DFT results

Li3FeNbO5 (space group P-1) was studied in r2SCAN+U (remark: the magnetic order is undecided), where its maximum local magnetic moment equals 3.39 Bohr magnetons, its magnetization equals 0.00 T and its energy gain of the FM state over the most stable alternative spin configuration equals 0.0 meV per magnetic atom.
CoInO<sub>3</sub> (space group P6<sub>3</sub>mc, no. 186) was studied in r2SCAN+U, where its maximum local magnetic moment equals 1.78 Bohr magnetons, its magnetization equals 0.00 T and its energy gain of the FM state over the most stable alternative spin configuration equals -11 meV per magnetic atom.
Within r2SCAN+U, sodium nickel trifluoride (space group Pm-3m, no. 221) is found to have a maximum local magnetic moment of 1.72 Bohr magnetons, a magnetization of 0.00 T and an energy gain of the FM state over the most stable alternative spin configuration of -84.3 meV per magnetic atom. Experimentally, NaNiF3 (orthorhombic, Pnma) has an ordered moment of 2 μB (for Ni, 4.2 K). Experimentally, NaNiF3 (phase not stated) has a saturation moment per atom of 0.0118 μB (in a saturating field, 77 K, weak ferromagnetic moment of canted antiferromagnet).
Within DFT-r2SCAN, Ge<sub>2</sub>InPa<sub>2</sub> (space group P4/mbm, no. 127) is found to have a maximum local magnetic moment of 0.68 Bohr magnetons and a magnitude of the spin polarization at the Fermi level of 28 %.
Ca<sub>2</sub>MnO<sub>6</sub>W (space group R3, no. 146) was studied in r2SCAN+U, where its maximum local magnetic moment equals 4.13 Bohr magnetons, its magnetization equals 0.00 T and its energy gain of the FM state over the most stable alternative spin configuration equals -6 meV per magnetic atom. Measurements on Ca2MnO6W (P21/c) find an ordered moment of 4.91 μB (for Mn, 1.9 K, neutron powder diffraction).
Within DFT-r2SCAN, B<sub>2</sub>FeMg<sub>2</sub>Ni<sub>5</sub> (space group P4/mbm, no. 127) is found to have a maximum local magnetic moment of 3.05 Bohr magnetons, a magnetization of 0.44 T, a magnitude of the spin polarization at the Fermi level of 23 % and an energy gain of the FM state over the most stable alternative spin configuration of 14 meV per magnetic atom.
CsCuF<sub>5</sub>Mn (space group Imma, no. 74) was studied in r2SCAN+U, where its maximum local magnetic moment equals 4.18 Bohr magnetons, its magnetization equals 0.36 T and its energy gain of the FM state over the most stable alternative spin configuration equals -78 meV per magnetic atom.
barium gadolinium niobate double perovskite (space group I4/m, no. 87) was studied in DFT-PBE, where its maximum local magnetic moment equals 6.78 Bohr magnetons, its magnetization equals 0.52 T and its energy gain of the FM state over the most stable alternative spin configuration equals 0.0 meV per magnetic atom.